First-principles data

compound & symmetry & system & method & remark & result & observed \\
\hline
K$_2$CuGaCl$_6$ & Fm-3m & - & SevenNet-0 (machine-learned potential) & - & ΔE$_f$ -1.4 eV per atom & - \\
trigonal elemental selenium & P3$_2$21 & - & PET-MAD-S 1.6 (machine-learned potential) & doubtful: it includes the strain energy of another functional's geometry & ΔE relative to P3121 1.52 meV atom⁻¹ & - \\
CuAu-ordered Ga2PAs & P-4m2 & -1% biaxial strain in the (100) plane & GW (G0W0 from PBE) & - & computed band gap 1.6 eV & unstrained Ga2PAs (alloy, F-43m): band gap 2.0 eV (300 K) \\
rock-salt TlBr & Fm-3m & -1.2% uniaxial strain along [001] & GW (G0W0 from LDA) & - & computed band gap 3.1 eV & unstrained TlBr (cubic, Pm-3m): band gap 2.64 eV (4.2 K) \\
PtFe & R-3m & (0001) in-plane biaxial strain of -1% & MACE-MPA-0 (machine-learned potential) & not the ground state & volume per atom 14 Å³/atom & unstrained PtFe (P4/mmm): volume 13.80 Å³/atom (diffraction) \\
willemite-II trisilicon tetranitride & I-43d & (001) in-plane biaxial strain of +2% & PET-OMAD-S+D3(BJ) (machine-learned potential) & - & volume per atom 10 Å³/atom & unstrained Si3N4 (P63/m): volume 10.39 Å³/atom (200 K, diffraction) \\
TaCoNiSi$_2$ & I-4m2 & - & PBEsol & - & product of resistivity and electron mean free path along the c direction 46.52 10⁻¹⁶ Ω m² & - \\
TiMoCoAl5 & P4/mmm & +0.5% uniaxial strain along [100] & SevenNet-l3i5 (machine-learned potential) & - & volume per atom 15 Å³/atom & - \\